| Formula | Space group | Functional | Theoretical energy gap [eV] | experimental value |
|---|---|---|---|---|
| orthorhombic Cs1 O5 Sr2 Ta1 | Immm | HSE | 4.9 | - |
| monoclinic C₁₆H₁₃NO₂S | Cc | HSE | 3.1 | - |
| orthorhombic Co1 Fe2 Pt3 | Cmmm | r²SCAN | 0.0 | - |
| rhombohedral B2 Ba2 Mg1 S6 | R3̄m | HSE | 1.6 | - |
| triclinic C₁₂H₁₀ClFN₂O₂ | P1̄ | HSE | 3.8 | - |
| tetragonal Ca1 Ge1 N1 | P4/nmm | HSE | 0.0 | - |
| Nb3Mo2Fe | Cmmm | r²SCAN | 0.0 | - |
| Zr2Pd2Ag2InAl | P-4m2 | r²SCAN | 0.0 | - |
| monoclinic Ru1 Si1 | C2/m | HSE | 0.0 | Ru1 Si1 (P213): band gap 0.26 eV (electrical transport) |
| Sc3Pd2Si4 | C2/m | r²SCAN | 0.0 | - |
| YHf2Ir3 | P4/mmm | r²SCAN | 0.0 | - |
| orthorhombic Mo1 V15 | Cmmm | r²SCAN | 0.0 | - |